Simulation summary

* Br3Cl3Cs2Sn2 (P4mm, #99), +1.6% biaxial strain in the (110) plane: PBEsol computed band gap 0.9 eV; vs experiment: unstrained CsSnCl1.5Br1.5 (alloy, Pm-3m): band gap 2.26 eV (diffuse reflectance)
* PdPt2Co3O6 (C2/m), at 16 GPa: PBEsol computed band gap 0.0 eV
* SiO2 (P6222), +2.4% biaxial strain in the (10-10) plane, other dimensions held: BLYP computed band gap 5.5 eV; vs experiment: unstrained SiO2 (quartz, P3121): band gap 9.0 eV (approximate)
* Ba2In2O5 (Ima2): PBE computed band gap 1.1 eV; vs experiment: optical gap 2.94 eV (at an unstated temperature, by diffuse reflectance spectroscopy, on a polycrystal)
* HfS5SeSn2 (P3m1, #156): GW (G0W0@PBE) computed band gap 1.4 eV
* Al2AsP (P-4m2, #115): rSCAN computed band gap 1.6 eV
* C2HfZr (R-3m, #166), +3% shear strain between [1-100] and [0001]: revPBE computed band gap 0.0 eV
* HfP2Sr (R-3m, #166), at 0.5 GPa: revPBE computed band gap 0.0 eV
* ReS8Sn3 (P-6m2, #187), on the lattice of Mo3ReS8: PBE+D3(BJ) computed band gap 0.0 eV
* S2Zr, free-standing 2D crystal: HSE06@PBE computed band gap 2.1 eV
* CuIr2 (P4/mmm, #123): PBEsol computed band gap 0.0 eV
* SiGe (Pmm2), on the lattice of SiSn: r2SCAN computed band gap 0.0 eV; vs experiment: Si0.5Ge0.5 (alloy, amorphous): optical gap 1.45 eV (film, hydrogenated a-Si,Ge:H, about 50 at.% Ge, glow discharge, Tauc plot)
* Sn4S5Se2Te (Cm): PBEsol computed band gap 0.0 eV
* Ti4CN3 (C2/m), -0.8% uniaxial strain along [100]: LAK computed band gap 0.0 eV
* BiNaO6TiZr (Cm, #8): WC computed band gap 3.1 eV
* O4PbSn3 (Cm, #8), at 1 GPa: LDA computed band gap 1.1 eV
* Ba2O6PbTi (Pmm2, #25): PBE0 computed band gap 2.1 eV
* wurtzite AsGa (P63mc, #186), +1.5% uniaxial strain along [0001], other dimensions held: GW (G0W0@PBE) computed band gap 1.0 eV; vs experiment: unstrained AsGa (cubic, F-43m): band gap 1.42 eV (direct)
* alpha-rhombohedral B: PBE0@PBE computed band gap 2.5 eV; vs experiment: B (phase not stated): band gap 1.55 eV (298 K)
* SnSi7 (P-43m), +0.5% uniaxial strain along [110]: HSE06@PBE computed band gap 0.7 eV
* SnBiSbTe4, sheet, -3% biaxial strain in its plane: PBE0@PBE computed band gap 1.5 eV
* CdMgS3Zn (P3m1, #156): GW (G0W0@PBE) computed band gap 2.8 eV
* Sr6Ru2ZnO12 (C2/m), at 3 GPa: PBEsol computed band gap 0.0 eV
* Tl3Al3P3SbAs2 (P31m): PBE (remark: doubtful: the gap is so narrow that the bands may be crossed or inverted) computed band gap 0.1 eV